Task: estimate the HSE06 result for Al6Si5 (R-3c).
Answer: theoretical band-gap energy 1.00 eV

Task: estimate the GW (G₀W₀@HSE06) result for Y6ZnGeN8 (P-42m).
Answer: theoretical band-gap energy 1.46 eV

Task: estimate the GW (G₀W₀@r2SCAN) result for HgZnTe2 (P-4m2) (+3% biaxial strain in the (001) plane, other dimensions held).
Answer: theoretical band-gap energy 0.59 eV

Q: What does HSE06 give for InGaAl2P2Sb2 (P2) (+2.4% biaxial strain in the (001) plane)?
A: The theoretical band-gap energy is 0.79 eV.

Q: What does PBE0 give for Ca2AlNO2 (Cmc2_1)?
A: The theoretical band-gap energy is 4.24 eV.

Task: estimate the PBEsol result for MgLaAgGe2 (F222).
Answer: theoretical band-gap energy 0.00 eV

Task: estimate the mBJ result for BaB2HfO6 (R-3).
Answer: theoretical band-gap energy 6.71 eV

Q: What does SG4 give for CaCu2Sn2 (C2/m) (on the lattice of SrCu2Sn2)?
A: The theoretical band-gap energy is 0.00 eV.

Task: estimate the HSE06 result for Mg3ZrRh4 (P4/mmm).
Answer: theoretical band-gap energy 0.00 eV

Task: estimate the MS2 result for TiHfGa6 (P4/mmm) (on the lattice of ScHfGa6).
Answer: theoretical band-gap energy 0.00 eV

Task: estimate the HSE06 result for Mo5NbRh2 (P-4m2) (on the lattice of Ta5NbRh2).
Answer: theoretical band-gap energy 0.00 eV

Q: What does r2SCAN give for K2Li2TeSe (Pmc2_1)?
A: The theoretical band-gap energy is 3.19 eV.

Q: What does rev-vdW-DF2 give for CdGa4Bi4Te (R3m) (+3% biaxial strain in the (11-20) plane, other dimensions held)?
A: The theoretical band-gap energy is 0.00 eV.

Task: estimate the r2SCAN+rVV10 result for Zn5NiO6 (C2/m).
Answer: theoretical band-gap energy 1.38 eV

Task: estimate the HSE06 result for GeSi7C8 (F-43m) (on the lattice of SnSi7C8).
Answer: theoretical band-gap energy 2.33 eV

Q: What does WC give for LuTi2InC (P4/mmm)?
A: The theoretical band-gap energy is 0.00 eV.

Task: estimate the LDA result for ZrCu2Si2 (Fmmm).
Answer: theoretical band-gap energy 0.00 eV

Q: What does HSE06 give for Y2HfZrN2O4 (C2) (on the lattice of La2HfZrN2O4)?
A: The theoretical band-gap energy is 3.50 eV.

Q: What does RS-DDH+SOC give for BaPbBr4 (P-1)?
A: The theoretical band-gap energy is 4.07 eV.

Q: What does HSE06 give for ScAl2Si (Cmcm)?
A: The theoretical band-gap energy is 0.00 eV.

Task: estimate the r2SCAN result for zircon-type LuVO4 (+1% uniaxial strain along [110]).
Answer: theoretical band-gap energy 3.32 eV
Experiment gives unstrained LuVO4 (I41/amd) a band gap of 3.76 eV (optical absorption).

Task: estimate the N12-SX result for Ta5Si (R-3m).
Answer: theoretical band-gap energy 0.00 eV

Task: estimate the HSE06 result for InGa3P4 (Pm) (at 3 GPa).
Answer: theoretical band-gap energy 1.94 eV

Q: What does HSE06 give for BaGaBO3F2 (P6_3/m)?
A: The theoretical band-gap energy is 7.21 eV.

Task: estimate the WC result for CrMo4 (R-3m).
Answer: theoretical band-gap energy 0.00 eV

Task: estimate the HSE06 result for SrSb2HfO6 (R3).
Answer: theoretical band-gap energy 4.65 eV

Q: What does HISS give for BaNb2O6 (C2/m)?
A: The theoretical band-gap energy is 5.88 eV.
Measurements on BaNb2O6 (C2221) find a band gap of 3.84 eV (powder, diffuse reflectance).

Q: What does HSE12s give for RaAuSeF (P4/nmm) (on the lattice of RaAuSF)?
A: The theoretical band-gap energy is 1.26 eV.

Task: estimate the HSE06+D3(BJ) result for TlGaO2Cl2 (C2/c).
Answer: theoretical band-gap energy 3.13 eV

Q: What does GW (G₀W₀@r2SCAN) give for LiScO2 (I41/amd)?
A: The theoretical band-gap energy is 6.39 eV.

Task: estimate the PBEsol result for PbSiGe6 (I-4).
Answer: theoretical band-gap energy 0.00 eV

Task: estimate the SCAN0 result for GaAlPAs (R3m) (-3% uniaxial strain along [0001]).
Answer: theoretical band-gap energy 2.74 eV